First-principles data

Calculations on Cu3Au-type HfRh₃ with PBEsol yield a DOS near EF (about ±0.2 eV) of 0.893 states/eV per atom and an average vF of 4.281 10⁵ m/s. With PBEsol, we obtain for GaAlAsSb (R3m, No. 160) (+3% (0001) biaxial strain) a strain-induced change in total energy of 18.14 meV per atom and a mean in-plane stress σ∥ (positive = tensile) of 3.646 GPa. Calculations on Al₇N₂P₃As₂ (Imm2, No. 44) (+3% axial strain in the [001] direction) with PBEsol yield a longest center-to-vertex distance in the N coordination polyhedron of 2.038 Å and a mean transverse strain ε_trans of -0.954 %. With MACE-MPA-0 (machine-learned potential), we obtain for TaCrN₂ (P3m1, No. 156) a formation enthalpy of -0.68 eV atom⁻¹. Calculations on Ce₂TeS (P4/mmm, No. 123) with PET-OMat-S (machine-learned potential) yield a stiffness matrix element C44 of 12.10 GPa, a Voigt-Reuss-Hill Poisson ratio ν_VRH of 0.248, an isotropic aggregate VP of 3.594 km/s, an aggregate shear-wave velocity VS of 2.079 km/s and a Debye temperature from elastic wave velocities of 225.2 K. With PET-MAD-S 1.6 (machine-learned potential), we obtain for an isolated sheet of Ga₂SeS (remark: without LO-TO splitting) a highest Γ-point phonon frequency of 349 cm⁻¹. With HSE06@PBE, we obtain for Na₂PdC₂ (P3̄m1, No. 164) (+2% (0001) biaxial strain) a computed VBM–CBM gap of 1.60 eV. Experiment gives unstrained Na2PdC2 (P-3m1) a smallest direct gap of 2.09 eV (powder, diffuse reflectance). With PBE+D3(BJ), we obtain for NbWSe₄ (C2/m, No. 12) a volume per atom of 20.4 Å³/atom. Calculations on In₂AlGaO₆ (R3̄, No. 148) (under 15 GPa pressure) with rev-vdW-DF2 yield a volume per atom of 9.9 Å³/atom. Calculations on Rb₂N₂O₃S₃ (Pm, No. 6) with PBEsol yield a mean first-shell distance ⟨R⟩ for the Rb site of 3.507 Å. With LDA, we obtain for InS (Pnnm) (started as Pnnm) (remark: doubtful: it relaxed to a cell whose proportions differ from the given one's by over 8%) a volume per atom of 22.0 Å³/atom. In the lab, InS (Pnnm) shows a volume of 23.29 Å³/atom (diffraction). Calculations on In₃NAs₂ (I4̄m2, No. 119) with r²SCAN yield a volume per atom of 23.5 Å³/atom. With PBE, we obtain for rock-salt lanthanum nitride (Fm3̄m, No. 225) a volume per atom of 18.7 Å³/atom. Experimentally, LaN (Fm-3m) has a volume of 18.62 Å³/atom (diffraction). With PBEsol, we obtain for Ti₃C₂Ge (P6₃/mmc, No. 194) (-1.6% (0001) biaxial strain) a strain perpendicular to the (0001) plane of 0.960 %. With r²SCAN, we obtain for Rb₂Fe₂O₃ (Pnma, No. 62) a largest single-site spin moment (m_max) of 3.460 μ_B. With PBEsol, we obtain for Ge2N2O (Cmc21) (+3% uniaxial strain along [010]) a computed VBM–CBM gap of 2.63 eV. With HSE06@PBE, we obtain for double perovskite barium calcium tungstate (Fm3̄m, No. 225) (at the lattice parameters of Sr₂CaWO₆) a computed VBM–CBM gap of 4.68 eV. Experiment gives unstrained Ba2CaWO6 (I4/m) an optical gap of 3.6 eV (at room temperature, from the onset of optical absorption). Calculations on WCrO6 (P21/m) with rev-vdW-DF2 yield a lattice parameter a of 3.896 Å, a b of 3.621 Å, a cell length c of 13.85 Å, a ρ of 5.642 g/cm³, a mean NN distance of 1.728 Å and a β (conventional cell) of 90.08 °. With LDA, we obtain for ScAlN₂ (P4/mmm, No. 123) ((110) biaxial strain, ε∥ = +2%, ε⊥ = 0) a computed smallest direct gap of 0.664 eV. With PBEsol, we obtain for Fe₃NiB₄ (Imm2, No. 44) (-1% axial strain in the [001] direction) a volume per atom of 7.7 Å³/atom. Calculations on AlGa₂As₃ (I4̄m2, No. 119) (at the lattice parameters of AlGa₂P₃) with HSE06@PBE yield a computed smallest direct gap of 2.132 eV. With MACE-MPA-0 (machine-learned potential), we obtain for Pb₂TiRuO₆ (P4/mmm, No. 123) (remark: without LO-TO splitting) a highest Γ-point phonon frequency of 703 cm⁻¹. Calculations on MnFe₂Ni₉ (Cmmm, No. 65) (under 9 GPa pressure) with r²SCAN yield a net spin moment of 1.31 Bohr magnetons per atom. With PBE, we obtain for AsAlN₂ (P3m1, No. 156) (remark: doubtful) a cell length c of 6.979 Å.